Calculated properties

PBEsol predicts that Sc3YO6 (space group R-3) has a formation energy of -3.56 eV per atom.
RPA@PBEsol gives FeCo2Al (space group P4/mmm) (remark: doubtful: it includes the strain energy of another functional's geometry) a formation energy of -0.30 eV per atom. In experiments on FeCo2Al (alloy, Pm-3m), the formation enthalpy is -90 kJ/mol (298 K, high-temperature direct synthesis calorimetry).
r2SCAN+rVV10 predicts that RuMoS4Cl (space group P4/nmm) has a formation energy of -0.34 eV per atom.
PET-OMat-S (machine-learned potential) gives Ga2CoTi (space group Cmcm) a formation energy of -0.38 eV per atom.
r²SCAN gives β-Y2Si2O7 (space group C2/m) a formation energy of -3.56 eV per atom.
optB86b-vdW gives MoRe4Ta2 (space group C2/m) a formation energy of -0.09 eV per atom.
r²SCAN gives RuCo4Ni3 (space group C2/m) a formation energy of 0.07 eV per atom.
PBEsol predicts that PbCuF6 (space group P-3) (remark: doubtful) has a formation energy of -1.72 eV per atom.
LDA gives Hg3Ir2Sc3 (space group P-62m) a formation energy of -0.79 eV per atom.
PBEsol predicts that Sc2MnNi (space group P4/mmm) has a formation energy of -0.19 eV per atom.
r2SCAN-L gives FeIn3 (space group P42/mnm) (remark: doubtful: it includes the strain energy of another functional's geometry) a formation energy of 0.08 eV per atom.
r²SCAN gives PbGeAs2 (space group I-42d) a formation energy of 0.05 eV per atom.
SCAN+rVV10 gives CrMnB8 (space group P2/m) a formation energy of -0.24 eV per atom.
rVV10 gives VNbS4 (space group C2/m) a formation energy of -1.07 eV per atom.
PET-OMat-S (machine-learned potential) gives Ni5Rh4 (space group I4/mmm) a formation energy of 0.04 eV per atom.
PBEsol gives Ni5Fe2Mn (space group Cmmm) a formation energy of -0.02 eV per atom.
r2SCAN+rVV10 predicts that Co3Sr2BaO6 (space group C2) has a formation energy of -2.04 eV per atom.
PBEsol gives SnCu2RhSc4 (space group R-3m) a formation energy of -0.56 eV per atom.
N12 predicts that CaLaPd2Si4 (space group Amm2) has a formation energy of -0.79 eV per atom.
rSCAN predicts that Sn3Bi2As6 (space group R3m) (remark: doubtful: it includes the strain energy of another functional's geometry) has a formation energy of 0.00 eV per atom.
HSE06 predicts that Bi2ZrSb (space group Cmc2_1) has a formation energy of -0.32 eV per atom.
MACE-MPA-0 (machine-learned potential) gives TaCoCu4 (space group F-43m) a formation energy of 0.09 eV per atom.
LDA predicts that AlSBr (space group P3m1) (remark: doubtful: it includes the strain energy of another functional's geometry) has a formation energy of -1.26 eV per atom.
RPA@r2SCAN gives WP (space group Fm-3m) a formation energy of 0.43 eV per atom.
r2SCAN+D3(BJ) predicts that Pt5Mo3 (space group Pbam) has a formation energy of -0.23 eV per atom.
r2SCAN+SOC gives InPt2Zr (space group P4_2/mmc) (remark: doubtful: it includes the strain energy of another functional's geometry) a formation energy of -0.77 eV per atom.
HSE06 gives Co2NbB4 (space group Immm) a formation energy of -0.41 eV per atom.
LAK gives SnAuCu2 (space group P4/mmm) (remark: doubtful: it includes the strain energy of another functional's geometry) a formation energy of 0.12 eV per atom.
HSE06 gives SnCs2BrCl3I2 (space group Amm2) a formation energy of -1.40 eV per atom.
HSE06 predicts that Zr2NiPd (space group Pmc21) has a formation energy of -0.58 eV per atom.
RPA@r2SCAN predicts that GaB5N4P2 (space group P-6m2) has a formation energy of 0.13 eV per atom.
PET-OMat-S (machine-learned potential) gives Hf2InC MAX phase (space group P63/mmc) a formation energy of -0.75 eV per atom.